Simulation summary

According to r2SCAN meta-GGA, Ba<sub>2</sub>O(O<sub>2</sub>) [#129] (remark: without LO-TO splitting) has an ω<sub>max</sub>(Γ) of 915 1/cm. At the HSE06, of the electrons alone, at long wavelengths level, Lu<sub>2</sub>MgAl<sub>4</sub>HfO<sub>12</sub> [#6] shows a birefringence magnitude of 0.025 and a refractive index of 1.906. At the HSE06 hybrid DFT level, CuNbO<sub>3</sub> [#12] shows a calculated smallest direct band-gap energy E<sub>g</sub>,dir of 2.28 eV. Experiment gives it a smallest direct gap of 2.09 eV (powder, diffuse reflectance). At the r²SCAN+rVV10 level, K<sub>2</sub>Zn<sub>6</sub>O<sub>7</sub> [#136] shows a magnetic moment per atom of 0.00 μB/atom. According to r2SCAN meta-GGA, H at an interstitial site (H<sub>i</sub>) in Lu<sub>3</sub>Y<sub>3</sub>Ni<sub>2</sub> [#26] has a single-atom hydrogen binding energy in the host of 0.96 eV, a volume change on inserting one H atom of 2.3 Å³ and a change in total magnetization of the cell upon insertion of one H atom of -1.2 Bohr magnetons. According to r2SCAN meta-GGA, ScMnP [P-62m] has an average volume per atom of 15.4 Å³ per atom. According to r2SCAN meta-GGA, ordered Ta<sub>0.5</sub>Nb<sub>0.5</sub> (111) [#129] has a specific surface energy of 2.66 J/m2. At the r2SCAN meta-GGA level, V<sub>5</sub>S<sub>8</sub> [#10] shows an average volume per atom of 18.6 Å³ per atom. According to r2SCAN meta-GGA, La<sub>2</sub>Pd [#62] has an enthalpy of formation of -0.56 eV per atom. At the HSEsol level, CdGa<sub>2</sub>SiN<sub>4</sub> [#31] shows a calculated band-gap energy of 3.32 eV. At the r2SCAN meta-GGA level, Pd<sub>3</sub>Hg [#139] shows a density of 13.39 g/cm³, an E<sub>compound</sub> − E<sub>competing</sub> phases of -17 meV atom⁻¹, a cohesive energy E<sub>c</sub> of 3.36 eV per atom and a density of states at the Fermi level of 0.56 per eV per atom. According to HSE06 hybrid DFT, ordered BaGe<sub>1.5</sub>Si<sub>0.5</sub>O<sub>5</sub> [#4] has a calculated band-gap energy of 5.37 eV.